1. CdHg4Te5 (Imm2): PBEsol (remark: without LO-TO splitting) top optical phonon 147 cm-1; vs observed: Hg0.8Cd0.2Te (alloy, F-43m): highest zone-centre phonon 152 cm⁻¹ (film, 300 K, far-infrared reflectivity)
2. BaAs2Te4 (No. 166): r2SCAN+rVV10 energy of formation -0.44 eV/atom
3. Mg2Ta2O7 (No. 12): HSE06 calculated smallest direct gap 5.805 eV, hole mass (harmonic mean over directions) 1.540 m_e, shear modulus (Hill average) 31.64 GPa, Young's modulus (Hill average) 86.82 GPa, Poisson's ratio (Hill average) 0.372, longitudinal speed of sound in a polycrystal 5.171 km/s
4. Ba2YSbO6 (R-3): PBEsol volume 14.8 Å³/atom
5. Rb2VCl3F (No. 71), under uniaxial strain of +2.4% in the [001] direction, other dimensions fixed: PBEsol (remark: not the ground state) net moment 0.43 μB/atom
6. Ta3Si (No. 139): r2SCAN+rVV10 (remark: doubtful) mean Fermi velocity 3.337 10⁵ m/s
7. TiNiPt5 (No. 123): HSE12 volume 15.6 Å³/atom
8. cinnabar-phase cadmium telluride, under uniaxial strain of +1% in the [1-100] direction, other dimensions fixed: PBEsol energy relative to the unstrained cell 0.434 meV/atom, uniaxial stress, positive in tension 0.658 GPa
9. β-cristobalite silicon dioxide (No. 122), (001) biaxial strain, ε = +0.8%: r2SCAN volume 15.2 Å³/atom; vs observed: unstrained SiO2 (P3121): volume 12.56 Å³/atom (diffraction)
10. Ga2AlP2As (No. 119): LDA energy of formation -0.43 eV/atom
11. KNaCdSnS4 (No. 82): r2SCAN volume 26.8 Å³/atom
12. ordered Mg0.25Hg0.75Se0.25Te0.75 (No. 160), (0001) biaxial strain, ε = +1.6%: r2SCAN+D3(BJ)-ATM volume 33.7 Å³/atom
13. ordered In2Sb0.5P0.5Bi (No. 82): PBEsol volume 33.5 Å³/atom
14. Mg2WPt3 (No. 123): MACE-MPA-0 (machine-learned potential) energy of formation -0.61 eV/atom
15. LaPtIn3 (No. 107), +2% equibiaxial strain in (001), other strain components zero: PBEsol lowest optical phonon at the zone centre (negative if imaginary) 23.40 cm⁻¹
16. SrAg4Sb2 (No. 166), under uniaxial strain of +3% in the [11-20] direction, other dimensions fixed: PBEsol density of states within about 0.2 eV of the Fermi level 0.162 states/eV per atom, energy relative to the unstrained cell 7.335 meV/atom, uniaxial stress, positive in tension 3.338 GPa
17. Fe8In (No. 139): PBEsol lowest optical phonon at the zone centre (negative if imaginary) 94.80 cm⁻¹
18. LiZrIrSn (F-43m): r2SCAN+D3(BJ) hole mass (harmonic mean over directions) 0.632 m_e
19. alpha-VIr: HISS+SOC calculated band gap 0.00 eV
20. AuGeAs2 (C2/m), at 10 GPa: r2SCAN longest distance from Ge to its first shell of neighbours 2.673 Å, change in volume -10.29 %
21. Cs3RbAu2Bi2 (Pm): MACE-MPA-0 (machine-learned potential) (remark: doubtful: it relaxed to a cell whose proportions differ from the given one's by over 8%; without LO-TO splitting) top optical phonon 144 cm-1
22. HfCoNiSi3 (No. 160), external pressure of 8 GPa: PBEsol volume 13.7 Å³/atom
23. Y2Ga3Al3 (Pmmm): HSE06 (remark: doubtful: the k-mesh, or the interpolation on it, may be too coarse) density of states within about 0.2 eV of the Fermi level 0.375 states/eV per atom
24. Ga4AlN2As3 (No. 160), (0001) biaxial strain, ε = +0.5%: PBEsol density of states within about 0.2 eV of the Fermi level 0.116 states/eV per atom, energy relative to the unstrained cell 0.474 meV/atom, mean in-plane stress, positive in tension 0.836 GPa